First-principles data

When ZnMgAs2O7 (#5) (33% unlike-species pairs, C2 ordering) is calculated with PBE+D4 (remark: doubtful: it includes the strain energy of another functional's geometry), the energy per atom referenced to the C2-ordered phase with 100% unlike pairs is 2.913 meV atom⁻¹.

We ran DFT (r2SCAN) on Mg2CaAs2 (#164) ((0001)-plane biaxial strain: +1.6%) and found that its cell volume per atom is 23.8 Å³/atom. Experimentally, unstrained Mg2CaAs2 (P-3m1) has a volume of 23.26 Å³/atom (diffraction).

We ran DFT-PBE on an atomically thin sheet of VSSe (biaxially strained in plane by +0.5%) and found that its vacuum work function is 5.23 eV.

When CsO (#71) (+3% axial strain in the [001] direction) is calculated with WC, the harmonic mean of the directional hole effective masses is 1.545 m0.